Simulation summary

MnB (Cmcm); WC; net magnetization 0.87 μB per atom; vs expt.: saturation moment per atom 0.77 μB (10 K, vibrating-sample magnetometry)